First-principles data

IrPt5Ge2Si in Pm
functional: r²SCAN
mean density of states in a window of roughly ±0.2 eV centred on E_F: 0.411 states/eV per atom

hcp Ag in P6_3/mmc, biaxial ε_∥ = +2.4%, (10-10) plane
functional: LDA
average volume per atom: 16.3 Å³/atom
measured: unstrained Ag (P63/mmc): volume 17.81 Å³/atom (diffraction)

beta-quartz SiO2, biaxial ε_∥ = -2%, (0001) plane
functional: PBE
ε_zz (z normal to the (0001) plane): 2.326 %

Li2O in Fm-3m, biaxial ε_∥ = +1.2%, (110) plane
functional: GW (G0W0@PBE)
computed E_g^dir: 7.673 eV

CaCO3 in Pnma, biaxial ε_∥ = +2.4%, (001) plane
functional: SCAN
remark: doubtful
hole effective mass (harmonic mean over directions): 2.806 m_e

w-BN, P = 8 GPa
functional: LDA
lowest zone-center optical phonon frequency (negative if imaginary): 476.3 cm⁻¹
orientationally averaged electronic relative permittivity ε_r,∞: 4.557
zero-frequency electronic refractive index (directional average): 2.135
optical birefringence (extraordinary minus ordinary): 0.035
measured: BN (cubic) at ambient pressure: electronic permittivity 4.5 (polycrystal, 298 K, hot-pressed compact of crystallites, infrared reflectivity oscillator analysis); BN (cubic, F-43m) at ambient pressure: refractive index 2.12; BN (hexagonal layered (hBN), P63/mmc) at ambient pressure: size of the birefringence 0.9 (single crystal, at 250 nm, optically negative, imaging spectroscopic ellipsometry)

GeSiO4 in P2_1, (001)-plane biaxial strain: +1.5%, cell clamped out of plane
functional: PBE
hole effective mass (harmonic mean over directions): 2.829 m_e

4H-SiC in P63mc, -0.5% uniaxial strain along [0001]
functional: Vashishta (force field)
average volume per atom: 10.3 Å³/atom
measured: unstrained SiC (R3m): volume 10.36 Å³/atom (diffraction)

InGa2N2Sb in P3m1
functional: LDA
mean density of states in a window of roughly ±0.2 eV centred on E_F: 0.196 states/eV per atom

AlBNAs in P-6m2, biaxial ε_∥ = -0.5%, (0001) plane
functional: PBE+D3
CBM effective mass: 0.24 m_e

NaCl-type SrTe, (001)-plane biaxial strain: +3%, cell clamped out of plane
functional: SCAN
hole effective mass (harmonic mean over directions): 0.400 m_e
strain energy per atom: 17.52 meV/atom
⟨σ_∥⟩ (tension positive): 2.316 GPa

Sc5GaN6 in C2/m
functional: r²SCAN
average volume per atom: 11.2 Å³/atom

ZnCdC2S6 in R-3
functional: PBE
heat of formation: 0.02 eV atom⁻¹

CuO in P4_2/mmc
functional: PBEsol
average volume per atom: 10.7 Å³/atom
measured: CuO (C2/c): volume 10.13 Å³/atom (diffraction)

Ga2SeS, atomically thin sheet
functional: r²SCAN
remark: doubtful
electron affinity χ: 3.74 eV

NbHfN2 in P4/mmm
functional: PBE
heat of formation: -1.33 eV atom⁻¹

NiCo2FeB4 in Amm2, -1.2% uniaxial deformation along [001]
functional: PBEsol
mean density of states in a window of roughly ±0.2 eV centred on E_F: 0.357 states/eV per atom
DOS spin polarization near E_F: 2.69 %
highest spin moment of any atom: 0.453 Bohr magnetons
strain energy per atom: 1.530 meV/atom
uniaxial tensile stress (negative in compression): -5.404 GPa

FeSi-type RuSi in P2_13, biaxial ε_∥ = +1.2%, (001) plane
functional: LDA
remark: doubtful: the gap is so narrow that the bands may be crossed or inverted
computed electronic band gap: 0.14 eV
measured: unstrained RuSi (P213): band gap 0.31 eV (activated resistivity)

Hf2InAgO6 in P4/mmm
functional: PBE
remark: doubtful
mean density of states in a window of roughly ±0.2 eV centred on E_F: 0.152 states/eV per atom

BaCsBr3 in Pnma
functional: LDA
CBM effective mass: 0.34 m_e

Bi7Sb in R3m, -2% uniaxial deformation along [0001]
functional: BLYP
remark: doubtful: it relaxed to a cell whose proportions differ from the given one's by over 8%
computed electronic band gap: 0.02 eV

MoPt2Ni2Si4 in P3m1, on the lattice of CoPt2Ni2Si4
functional: PBE
mean NN distance: 2.350 Å
mean distance between the molybdenum site and the 8 closest atoms: 2.522 Å

GeCr2O4 in I212121
functional: PBE+U
heat of formation: -2.02 eV atom⁻¹

HgMgS2 in P4/mmm
functional: HSEsol
computed electronic band gap: 0.00 eV